Simulation summary

Tl₂CdF₄ (C2/m, no. 12) | r2SCAN | density: 7.50 g/cc | cohesive energy (E_coh): 3.36 eV per atom
TaAuAl (P4₁22, no. 91) | r2SCAN | shear modulus of elasticity: 87 GPa | elastic modulus: 227 GPa
CsAu₃S₂ (C2, no. 5) | HSEsol | E_form: -0.5 eV per atom
Ba2PdWO6 (Fm-3m) | HSE06 | calculated band gap E_g: 3.3 eV
Sr₂BN₂(N₃) (C2/m, no. 12), start: HSE06 | derived from G₀W₀@HSE06 | G0W0 correction to the HSE06 band gap: 1.17 eV
Ni₁₂B₆Sb (R-3m, no. 166) | PBE | E_form: -0.2 eV per atom
Ag₃VO₄ (silver orthovanadate) (I-42m, no. 121) | r2SCAN | mean atomic volume: 15 A^3/atom; vs measured: Ag3VO4 (C2/c): volume 14.55 Å³/atom (153 K, diffraction)
BaMgI₄ (I4₁/a, no. 88) | r²SCAN+rVV10 | E_form: -1.6 eV per atom